1. wurtzite GaP in P63mc, +1% uniaxial strain along [11-20]: PBE average volume per atom 21.1 Å3/atom; vs measured: unstrained GaP (F-43m): volume 20.24 Å³/atom (diffraction)
2. LiCuCl2 in P4/mmm: PBE average volume per atom 16.9 Å3/atom
3. SnSi7C8 in Cm: PET-OMat-S (machine-learned potential) average volume per atom 11.2 Å3/atom
4. WC₂SiO₈ in Pm, No. 6: PBEsol average volume per atom 10.9 Å3/atom
5. NiCu₂AuSn₂ intermetallic in I4mm, No. 107: PET-OMat-S (machine-learned potential) average volume per atom 16.9 Å3/atom
6. TaMo in Cmmm: MACE-MPA-0 (machine-learned potential) average volume per atom 16.8 Å3/atom
7. TaNbMo₂Al₁₂ intermetallic in Pmmm, No. 47, -3.6% uniaxial deformation along [100]: r²SCAN average volume per atom 15.1 Å3/atom
8. tin hafnium oxide (SnHfO₃) in R-3, No. 148: rev-vdW-DF2 average volume per atom 17.2 Å3/atom
9. Zn₆S₅Te in P3m1, No. 156: PBE average volume per atom 21.7 Å3/atom
10. In₁₀GaSn intermetallic in C2, No. 5: PBE average volume per atom 27.0 Å3/atom
11. Hf2Ta2NbC5 in R-3m, +1% biaxial strain in the (0001) plane: PBE average volume per atom 11.7 Å3/atom
12. titanium chromium nitride (Ti₂CrN₃) in P-3m1, No. 164: PBE average volume per atom 9.3 Å3/atom
13. lonsdaleite germanium: MACE-MPA-0 (machine-learned potential) average volume per atom 23.6 Å3/atom; vs measured: Ge (Fd-3m): volume 22.63 Å³/atom (298 K, diffraction)
14. Mg₄SiGe in P4/mmm, No. 123, +1.5% uniaxial deformation along [100]: r²SCAN+D3(BJ) average volume per atom 21.1 Å3/atom
15. Sn₂S₃Se in P3m1, No. 156: rev-vdW-DF2 average volume per atom 23.8 Å3/atom
16. GeCoSi in F-43m, No. 216: LDA average volume per atom 13.1 Å3/atom